Calculated properties

formula & space group & case & functional & remark & computed VBM–CBM gap [eV] & experiment \\
\hline
InGaS2 & P63mc & ultrathin sheet, 2 layers & HSE06+D3(BJ) & - & 2.39 & - \\
zinc blende germanium carbide & F-43m & - & rSCAN & - & 1.94 & - \\
InSn & P63/mmc & (10-10) surface, 12.0 Å film & r2SCAN meta-GGA & - & 0.00 & bulk InSn (phase not stated): band gap 0 eV (a metal, no gap) \\
Al2O3 (alumina) & R-3 & (11-20) surface, 7.3 Å film & HSE06@PBE & - & 5.27 & bulk Al2O3 (α, R-3c): band gap 8.7 eV (single crystal) \\
InGaTe2 & P63mc & - & PBE+D3(BJ) & doubtful: the gap is so narrow that the bands may be crossed or inverted & 0.07 & - \\
CaTlScN2 & R3m & (11-20) surface, 5.1 Å film & DFT (PBEsol) & - & 1.17 & - \\
L21 MnNi2Ge & - & (110) surface, 6.2 Å film & DFT (PBE) & - & 0.00 & - \\
Cr3Te & Fm-3m & (110) surface, 8.3 Å film & WC & doubtful & 0.00 & - \\
CaHF (calcium hydride fluoride) & F-43m & (110) surface, 7.7 Å film & DFT (PBE) & - & 3.94 & - \\
Cr2VAs2I2 & C2/m & (001) surface, 6.1 Å film & DFT (PBEsol) & - & 0.00 & - \\
SrSi2 (strontium disilicide) & P-3m1 & (11-20) surface, 7.9 Å film & DFT (PBEsol) & - & 0.00 & bulk SrSi2 (P4132): band gap 0.04 eV (infrared optical conductivity) \\
monoclinic Ga2S3 & Cc & (010) surface, 6.4 Å film & HSE06@PBE & - & 3.11 & bulk Ga2S3 (monoclinic, Cc): band gap 3.05 eV (single crystal, 300 K, thermoreflectance) \\
Fe2SeTe & P-6m2 & - & DFT (PBE) & - & 0.00 & - \\
fcc palladium & - & (001) surface, 11.6 Å film & PW91 & - & 0.00 & bulk Pd (Fm-3m): band gap 0 eV (a metal, no gap) \\
Ga2PAs & Pmn21 & (100) surface, 5.9 Å film & DFT (PBEsol) & - & 0.24 & bulk Ga2PAs (alloy, F-43m): band gap 2.0 eV (300 K) \\
zinc blende cadmium sulfide & - & (110) surface, 12.5 Å film & PBE0@PBE & - & 3.15 & bulk CdS (sphalerite, F-43m): band gap 2.42 eV (298 K) \\
In3AlGaP5 & Cm & - & GLLB-SC & - & 2.22 & - \\
Ni (nickel) & Fm-3m & - & SCAN & - & 0.00 & band gap 0 eV (a metal, no gap) \\
Pb3CdS4 & R-3m & (11-20) surface, 10.2 Å film & DFT (PBE) & - & 0.66 & - \\
CdZnSe2 & R3m & - & r²SCAN+rVV10 & - & 1.07 & CdZnSe2 (alloy, F-43m): band gap 2.1 eV (experimental value quoted from Adachi's 2009 compilation) \\
GaTeCl & Pnnm & ultrathin sheet, 1 layer & PBEsol+D3(BJ) & - & 2.39 & - \\
chalcopyrite CdGeAs2 & I-42d & - & r2SCAN meta-GGA & doubtful: the gap is so narrow that the bands may be crossed or inverted & 0.08 & band gap 0.53 eV \\
Zn2SSe & C2 & - & PBE0@PBE & - & 3.47 & - \\
FeCo2 & P-3m1 & (0001) surface, 12.1 Å film & DFT (PBEsol) & - & 0.00 & - \\
RbBiO2 & C2/c & (001) surface, 5.0 Å film & HSE06 hybrid DFT & - & 3.46 & - \\
InGaSe2 & Cm & ultrathin sheet, 1 layer & PBE0@PBE & - & 3.06 & - \\
HfZrTi2O8 & Imm2 & - & HSE03 & - & 3.62 & - \\
CaSi2 (calcium disilicide) & - & (11-20) surface slab, about 12 Å thick, with La for the outermost Ca & DFT (PBEsol) & - & 0.00 & - \\
AsP3 & Cm & - & rSCAN & doubtful: so small a gap may close between the k-points & 0.08 & - \\
In2AlPSb2 & Cm & (010) surface, 4.4 Å film & PBE+D3(BJ) & - & 1.48 & - \\
SnS & Pnma & - & HSE06 hybrid DFT & - & 1.06 & band gap 1.09 eV (orthorhombic (GeS-type, Pnma), single crystal, 300 K, optical absorption) \\
zinc blende aluminum nitride & - & - & r²SCANh & - & 4.64 & band gap 5.34 eV (zincblende) \\